Cr1 Ra1 S2 (space group P4/nmm) was studied in optPBE-vdW, where its density of states within about 0.2 eV of the Fermi energy equals 0.175 states/eV per atom, its spin polarisation near the Fermi level equals 89.23 % and its maximum local spin moment equals 3.483 Bohr magnetons. A neutral phosphorus self-interstitial in Al5 As2 In2 P5 (space group R3m) (42-atom supercell, referenced to the pure elements) was studied in r²SCAN, where its defect formation enthalpy ΔHf equals 2.85 eV. A titanium-for-scandium substitution in N4 Sc2 Zr3 (space group P-3m1) (1 in every 8 substituted) was studied in HSE06, where its density of states within about 0.4 eV of the Fermi energy equals 0.275 states/eV per atom, its spin polarisation near the Fermi level equals -2.41 % and its maximum local spin moment equals 0.045 Bohr magnetons. A neutral indium self-interstitial in C2 Cr4 Ge1 In1 (space group P-6m2) (simulation box of 32 atoms) was studied in rMS-RPBEl (remark: doubtful), where its density of states within about 0.4 eV of the Fermi energy equals 0.625 states/eV per atom, its spin polarisation near the Fermi level equals 16.50 %, its total magnetic moment per cell equals 14.2 Bohr magnetons and its maximum local spin moment equals 2.001 Bohr magnetons. Within GGA-PBEsol, the (010) surface plane of Ca3 Pd2 Sn3 (space group C2/m) (6.9 Å thick) is found to have a mean NN distance of 2.820 Å, a distance between the top and bottom atomic planes of the slab of 4.824 Å and a minimum interatomic distance of 2.615 Å. Al4 Ni1 Rh5 (space group P4/mmm) was studied in r²SCAN+rVV10, where its net spin moment equals 0.18 μB per atom. A two-dimensional structure of Ge1 O3 Sn1 (space group R-3) (2-layer-thick film) was studied in HSE06, where its computed smallest direct gap equals 4.026 eV. Hf2Sn2PtSe10 (space group Cm) was studied in HSE06, where its computed band-gap energy equals 1.34 eV. Within r²SCAN, the (100) surface of AgIn8 (space group I4/mmm) (14.7 Å film) (remark: doubtful) is found to have a density of states within about 0.2 eV of the Fermi energy of 0.402 states/eV per atom. Within r²SCAN, the (11-20) surface of La2IrAg (space group R-3m) (12.6 Å film) is found to have a density of states within about 0.2 eV of the Fermi energy of 0.568 states/eV per atom. The (010) surface plane of AISe (AgInSe2) (space group Pna21) (8.5 Å thick) was studied in HSEsol, where its electron affinity (EA) equals 4.33 eV. Within r²SCAN, a (11-20) slab of Ag3 Al1 (thickness ~9 Å, Mg replacing the outermost Ag atoms) is found to have a computed band-gap energy of 0.00 eV. Experiment gives Cs1 I3 V1 (P63/mmc) an ordered moment of 1.6 μB (CsNiCl3 type, for V, extrapolated to 0 K). Cs1 I3 V1 (space group P63/mmc) was studied in r²SCAN+D3(BJ)-ATM (remark: not the ground state), where its maximum local spin moment equals 2.787 Bohr magnetons. Within PET-OMat-S (machine-learned potential), Al8 Co1 Ru3 Ta2 Ti2 (space group Fmm2) is found to have an E_f of -0.36 eV/atom. Ta substituting for U in UMoB4 (space group Cmmm) (1 in 4) was studied in TM (remark: doubtful), where its total magnetic moment per cell equals 1.508 Bohr magnetons. Al6 As1 P5 (space group Cm) was studied in r²SCAN, where its unit cell dimension a equals 6.742 Å, its cell length b equals 11.68 Å and its lattice parameter c equals 6.742 Å. Within MACE-MPA-0 (machine-learned potential), Ag1 Au3 Ga2 Ti2 (space group P4mm) is found to have a bulk modulus K of 100 GPa. A substitutional bismuth dopant in trigonal elemental selenium (1 in every 27 substituted) was studied in LDA, where its computed energy separation between the highest filled and lowest empty states equals 0.000 eV. The (10-10) surface plane of heterogenite-3R (HCoO2) (8.2 Å thick) was studied in BEEF-vdW, where its computed band-gap energy equals 0.00 eV. Within r²SCAN+SOC, the (110) surface plane of Pd1 Ta1 (space group P4/mmm) (7.9 Å thick) is found to have a surface energy of 2.57 J m-2. A bismuth-for-molybdenum substitution in Chevrel-phase Mo3Te4 (1 in every 12 substituted) was studied in r²SCAN, where its ΔE_sub equals 2.72 eV. Zn2Cd3STe4 (space group Cm) was studied in GGA-PBEsol (remark: doubtful: it relaxed to a cell whose proportions differ from the given one's by over 8%), where its direction-averaged hole mass mh (harmonic mean) equals 0.409 m_0. Within LDA, the (11-20) surface of BaMgBiH (space group P3m1) (12.0 Å film) (remark: doubtful: it includes the strain energy of another functional's geometry) is found to have a surface energy of 0.70 J m-2. The (10-10) surface plane of Au5 Sc1 (space group P-62m) (17.3 Å thick) was studied in r²SCAN+SOC (remark: doubtful: it includes the strain energy of another functional's geometry), where its surface energy equals 1.08 J m-2. Within LDA, a substitutional ruthenium dopant in fcc elemental rhodium (1 in every 27 substituted) is found to have a density of states within about 0.4 eV of the Fermi energy of 1.352 states/eV per atom. As measured, As3 Ga4 P1 (alloy, F-43m) has a band gap of 1.72 eV (film, photoluminescence). A sulfur-for-phosphorus substitution in As3 Ga4 P1 (space group P-4m2) (1 in every 4 substituted) was studied in HSE06, where its computed widest DOS gap near the Fermi level EF equals 1.349 eV and its computed energy separation between the highest filled and lowest empty states equals 0.000 eV. A selenium-for-sulfur substitution (6-fold site) in La3 N1 O1 S2 (space group C2/m) (1 in every 8 substituted) was studied in GGA-PBEsol, where its ΔE_sub equals 0.28 eV. The (010) surface plane of Ag1 Ba2 (space group Pnma) (4.8 Å thick) was studied in GGA-PBEsol, where its E_vac − EF equals 2.37 eV. Within mBEEF, the (110) surface of HfTiTaPd (space group P4mm) (11.4 Å film) is found to have a density of states within about 0.2 eV of the Fermi energy of 1.086 states/eV per atom. Ir1 Mg1 Ru1 Sn1 (space group F-43m) was studied in SG4 (remark: doubtful: it includes the strain energy of another functional's geometry), where its E_f equals -0.29 eV/atom. Neutral antisite niobium on the titanium sublattice in C4 Nb4 Ti1 (space group I4/m) (simulation box of 36 atoms) was studied in HSE06, where its density of states within about 0.4 eV of the Fermi energy equals 0.331 states/eV per atom. When TiO2 (P42/mnm) is measured, the ionisation energy is 7.36 eV (single crystal, (001) face, photoelectron spectroscopy). Within SCAN, the (001) surface plane of titanium(IV) oxide (TiO2) (space group Pnma) (18.1 Å thick) is found to have an E_vac − E_VBM of 6.90 eV.